## CuScS2 (I-42d)
DFT (PBEsol) results
volume per atom: 20.2 Å^3/atom
experiment: CuScS2 (P3m1): volume 18.40 Å³/atom (diffraction)

## AlB₄As₅ (#160)
PET-OMat-S (machine-learned potential) results
minimum optical phonon frequency ω_min at the Γ point (imaginary modes negative): 69.41 cm⁻¹

## Sr2OS (R-3m), on the lattice of Ba2OS
DFT-LDA results
remark: without LO-TO splitting
ω_max(Γ): 268 cm⁻¹

## Mg-Sc-Fe compound Mg₃Sc₂Fe (#123)
MACE-MPA-0 (machine-learned potential) results
remark: without LO-TO splitting
ω_max(Γ): 239 cm⁻¹